Benchmark for ZnAl2O4 spinel (Fd-3m)

### Formation energy
| source | value | notes |
|---|---|---|
| expt. | -493.6 kcal/mol, or -3.058 eV/atom | formation enthalpy, gahnite, 298 K |
| expt. | -2071.1 kJ/mol, or -3.0665 eV/atom | formation enthalpy, cubic, 298 K |
| expt. | -2071 kJ/mol, or -3.0668 eV/atom | formation enthalpy, 298 K |
| LAK | -2.899 eV/atom | calculated |
| MACE-MPA-0 (machine-learned potential) | -2.777 eV/atom | calculated |
| PBE | -2.63 eV/atom | calculated |
| rVV10 | -2.797 eV/atom | calculated |
| SevenNet-0 (machine-learned potential) | -2.658 eV/atom | calculated |
| HSE06 | -2.763 eV/atom | calculated |
| AM05 | -2.612 eV/atom | calculated |
| PBE0 | -2.779 eV/atom | calculated |
| LDA | -3.033 eV/atom | calculated |
| r2SCAN | -2.897 eV/atom | calculated |
| vdW-DF | -2.786 eV/atom | calculated |
| BEEF-vdW | -2.635 eV/atom | calculated |
| r2SCAN0 | -2.982 eV/atom | calculated |
| PBEsol | -2.702 eV/atom | calculated |

### Volume
| source | value | notes |
|---|---|---|
| expt. | 9.44 Å³/atom | diffraction |
| PBE0 | 9.42 Å³/atom | calculated |
| r2SCAN+rVV10 | 9.36 Å³/atom | calculated |
| LAK | 9.58 Å³/atom | calculated |
| MACE-MPA-0+D3(BJ) (machine-learned potential) | 9.583 Å³/atom | calculated |
| r2SCAN | 9.42 Å³/atom | calculated |
| WC | 9.536 Å³/atom | calculated |
| HSE06 | 9.42 Å³/atom | calculated |
| PBE | 9.764 Å³/atom | calculated |
| MS-PBEl | 9.657 Å³/atom | calculated |
| LDA | 9.188 Å³/atom | calculated |
| LDA+U | 9.229 Å³/atom | calculated |
| PBEsol | 9.481 Å³/atom | calculated |
| revPBE+D3 | 9.54 Å³/atom | calculated |
| vdW-DF2 | 10.11 Å³/atom | calculated |

### Young's modulus
| source | value | notes |
|---|---|---|
| expt. | 230 GPa | ceramic |
| expt. | 242 GPa | spinel, ceramic, fully dense |
| expt. | 282 GPa | polycrystal |
| r2SCAN0 | 298 GPa | calculated |
| r2SCAN+U | 281 GPa | calculated |
| vdW-DF3-opt2 | 266 GPa | calculated |
| AM05 | 267 GPa | calculated |
| SCAN | 286 GPa | calculated |
| r2SCAN+rVV10 | 282 GPa | calculated |
| revTPSS | 256 GPa | calculated |
| revPBE+D3 | 257 GPa | calculated |
| MS2 | 276 GPa | calculated |
| LDA | 284 GPa | calculated |
| PBE | 253.7 GPa | calculated |
| vdW-DF2 | 253 GPa | calculated |
| HSE06 | 283 GPa | calculated |
| PBEsol | 265 GPa | calculated |

### C11
| source | value | notes |
|---|---|---|
| expt. | 295 GPa | spinel, single crystal, 298 K, Brillouin scattering |
| PBEsol | 291 GPa | calculated |
| CHGNet 0.3.0 (machine-learned potential) | 239.5 GPa | calculated |
| rigid-ion Morse (force field) | 293 GPa | calculated |
| LDA | 314 GPa | calculated |
| PBE | 273.4 GPa | calculated |
| HSE06+D3 | 315 GPa | calculated |
| revTPSS | 284 GPa | calculated |
| SevenNet-l3i5 (machine-learned potential) | 270.1 GPa | calculated |
| r2SCAN+rVV10 | 309 GPa | calculated |
| revPBE+D3 | 279 GPa | calculated |
| rev-vdW-DF2 | 284 GPa | calculated |
| r2SCAN | 306 GPa | calculated |
| HSE06 | 305 GPa | calculated |
| PBE+D3 | 282 GPa | calculated |

### Grüneisen parameter at 300 K
| source | value | notes |
|---|---|---|
| expt. | 1.39 | spinel, powder, X-ray diffraction |
| a learned potential, quasi-harmonic to first order, on a structure that the potential relaxed and DFT didn't | 1.15 | calculated |
| first-order quasi-harmonic phonons in HSE06 (with r2SCAN's k-mesh correction) | 1.2 | calculated |
| r2SCAN, quasi-harmonic to first order | 1.2 | calculated |
| r2SCAN | 1.2 | calculated |

### Bulk modulus
| source | value | notes |
|---|---|---|
| expt. | 201.7 GPa | normal spinel, high-pressure powder X-ray diffraction |
| expt. | 209 GPa | gahnite, single crystal, adiabatic, natural crystal, ultrasonic |
| expt. | 202 GPa | normal spinel, powder |
| HSE06+D3 | 221 GPa | calculated |
| r2SCAN | 213 GPa | calculated |
| BLYP | 180 GPa | calculated |
| MS2 | 213 GPa | calculated |
| LDA | 218 GPa | calculated |
| PBEsol | 202 GPa | calculated |
| PBE+D3 | 197 GPa | calculated |
| r2SCAN+D4 | 216 GPa | calculated |
| the RPA on the bulk modulus (on r2SCAN's orbitals) | 214 GPa | calculated |
| optB88-vdW | 197 GPa | calculated |
| PBE | 188.5 GPa | calculated |
| r2SCANh | 218 GPa | calculated |
| r2SCAN0 | 227 GPa | calculated |
| HSE06 | 211 GPa | calculated |

### Shear modulus
| source | value | notes |
|---|---|---|
| expt. | 95.1 GPa | gahnite, Voigt-Reuss-Hill average, Brillouin scattering |
| vdW-DF-cx | 103 GPa | calculated |
| CHGNet 0.3.0 (machine-learned potential) | 68.64 GPa | calculated |
| revPBE+D3 | 100 GPa | calculated |
| PBE0 | 111 GPa | calculated |
| r2SCAN | 110 GPa | calculated |
| r2SCAN0 | 116 GPa | calculated |
| PBEsol | 103.7 GPa | calculated |
| rVV10 | 100 GPa | calculated |
| r2SCAN+D3 | 111 GPa | calculated |
| BLYP | 102 GPa | calculated |
| r2SCANh | 113 GPa | calculated |
| SevenNet-0 (machine-learned potential) | 89.61 GPa | calculated |
| r2SCAN+D4 | 111 GPa | calculated |
| PBE | 99.44 GPa | calculated |

### Density
| source | value | notes |
|---|---|---|
| expt. | 4.62 g/cm³ | gahnite |
| expt. | 4602 kg/m³, or 4.602 g/cm³ | gahnite, 293 K |
| expt. | 4.58 g/cm³ | spinel |
| PBE0 | 4.62 g/cm³ | calculated |
| PBE | 4.454 g/cm³ | calculated |
| r2SCAN | 4.62 g/cm³ | calculated |
| HSEsol | 4.71 g/cm³ | calculated |
| r2SCAN0 | 4.7 g/cm³ | calculated |
| r2SCANh | 4.65 g/cm³ | calculated |
| LDA | 4.712 g/cm³ | calculated |
| r2SCAN+U | 4.62 g/cm³ | calculated |
| r2SCAN+rVV10 | 4.65 g/cm³ | calculated |
| HSE06 | 4.62 g/cm³ | calculated |
| PBEsol | 4.587 g/cm³ | calculated |

### Static dielectric constant
| source | value | notes |
|---|---|---|
| expt. | 8.6 | microwave dielectric measurement |
| expt. | 8.71 | spinel, ceramic, microwave frequency, spark plasma sintered |
| r2SCAN+D4 | 8.474 | calculated |
| LDA | 8.62 | calculated |
| r2SCAN0 | 8.16 | calculated |
| r2SCAN | 8.6 | calculated |
| HSE06 | 8.59 | calculated |
| r2SCAN+D3 | 8.45 | calculated |
| B3LYP | 8.95 | calculated |
| HSEsol | 8.31 | calculated |
| r2SCAN+D3(BJ) | 8.443 | calculated |
| PBE0 | 8.6 | calculated |
| r2SCAN+rVV10 | 8.48 | calculated |
| revPBE | 9.79 | calculated |
| PBEsol | 9.02 | calculated |
| PBE | 9.344 | calculated |

### Lattice thermal conductivity at 300 K
| source | value | notes |
|---|---|---|
| expt. | 27.3 W/(m K) | thermal conductivity, ceramic, 97.0% dense, xenon flash |
| PET-OMAD-S (machine-learned potential) | 24.74 W/(m K) | calculated |
| PET-OMat-S+D3(BJ) (machine-learned potential) | 26.27 W/(m K) | calculated |
| PET-OMat-S (machine-learned potential) | 22.83 W/(m K) | calculated |
| Boltzmann equation in the hybrid HSE06 | 29.5 W/(m K) | calculated |
| Slack's formula on r2SCAN's elastic constants | 16 W/(m K) | calculated |
| PET-MAD-S 1.6 (machine-learned potential) | 25.81 W/(m K) | calculated |
| PBEsol | 28.86 W/(m K) | calculated |
| r2SCAN | 29 W/(m K) | calculated |
| Boltzmann equation in the hybrid HSE06, by the Boltzmann equation in HSE06 | 29.45 W/(m K) | calculated |
| Boltzmann equation in r2SCAN | 29.18 W/(m K) | calculated |